First-principles data

Cr2Fe2C (P4/mmm), -2% uniaxial strain along [001] | PBE (remark: doubtful) | average volume per atom: 10 Å3/atom
W3ReS4Se4 (P3m1, no. 156), (0001)-plane biaxial strain: -2% | PBE+D3(BJ) | average volume per atom: 18 Å3/atom
Sc3In2N5 (I4/mmm, no. 139) | PBEsol | average volume per atom: 12 Å3/atom
Zr2Se3Te (Cm), -1% biaxial strain in the (100) plane | PBE+D3(BJ) | average volume per atom: 25 Å3/atom
MnFeP2S6 (C2, no. 5) | rev-vdW-DF2 | average volume per atom: 19 Å3/atom
CoAg2Cu2 (R3m, no. 160) | PBEsol | average volume per atom: 13 Å3/atom
InCu7O4 (P2/m), at 4 GPa | PW91 (remark: doubtful: it relaxed to a cell whose proportions differ from the given one's by over 8%) | average volume per atom: 13 Å3/atom
Fe2CoPt3Ni2 (Cmmm) | EAM (force field) | average volume per atom: 12 Å3/atom
Hg2BiBr (R3m) | PBE+D3(BJ) | average volume per atom: 37 Å3/atom
BaPbSn2O6 (P4/mmm, no. 123) | PBEsol | average volume per atom: 14 Å3/atom
Cs2LiFeF6 (P-3m1, no. 164) | PBE+U | average volume per atom: 18 Å3/atom
GeSi3 (P-4m2, no. 115), (100)-plane biaxial strain: +3.6% | r2SCAN | average volume per atom: 22 Å3/atom
BaCaTi2O6 (P4mm) | SevenNet-0+D3(BJ) (machine-learned potential) | average volume per atom: 12 Å3/atom
Mo4AlS8 (F-43m, no. 216), P = 4.5 GPa | AM05 | average volume per atom: 17 Å3/atom; vs expt.: Mo4AlS8 (F-43m) at ambient pressure: volume = 17.65 Å³/atom (diffraction)
MgCd2HgSe4 (Cm, no. 8) | SevenNet-l3i5+D3(BJ) (machine-learned potential) | average volume per atom: 28 Å3/atom
CdMnZnSe3 (Imm2, no. 44) | PBEsol (remark: not the ground state) | average volume per atom: 25 Å3/atom